We ran HSE06 on CuAu-ordered GaInP2 (space group P-4m2) (superlattice with 1/1 periodicity) and found that its theoretical band-gap energy is 1.79 eV. In the lab, GaInP2 (alloy, F-43m) shows a band gap of 1.9 eV (295 K).

When In3Al2P4Sb (space group R3m) (+4.5% biaxial strain in the (0001) plane, other dimensions held) is calculated with r2SCAN, the mean density of states in a window of roughly ±0.2 eV centred on EF is 0.022 states/eV per atom, the strain energy Es is 46.28 meV per atom and the average in-plane stress (σxx + σyy)/2 (tensile > 0) is 5.901 GPa.